* Hf2O8TiV (Cm, monoclinic), uniaxial strain ε = -2.25% along [001]: GGA-PBEsol (remark: doubtful) CBM effective mass 2.44 m_e
* Al4Ni3Pt (P4/mmm, tetragonal), uniaxial strain ε = -1.5% along [110]: GGA-PBEsol a-axis lattice constant 2.865 Å, c 12.01 Å, density 8.069 g/cc, average distance from each atom to its closest neighbor 2.494 Å, shortest Al–neighbor distance in the first coordination shell 2.471 Å, longest center-to-vertex distance in the Al coordination polyhedron 2.865 Å
* MoRu (P-6m2), +2.4% biaxial strain in the (0001) plane: GGA-PBEsol ε_⊥ (normal to the (0001) plane) -1.579 %
* strontium nitride chloride (R-3m, rhombohedral), -1% biaxial strain parallel to (0001): GGA-PBEsol (remark: without LO-TO splitting) maximum zone-center phonon frequency (no LO-TO splitting) 398 1/cm
* Al8Fe4Y (I4/mmm, tetragonal), +1.6% biaxial strain parallel to (001): GGA-PBEsol net spin moment 0.41 μB/atom
* CuF6NiRb (C2/c, monoclinic): PBE+U max. atomic spin moment m_s 1.810 μ_B
* BeGeN2 (P-6m2): HSE06 computed electronic band gap 0.00 eV; vs expt.: BeGeN2 (Pmc21): band gap 4.9 eV (powder, diffuse reflectance)
* AlAs2Ga3N2 (P3m1, trigonal): GGA-PBE ΔH_f -0.19 eV per atom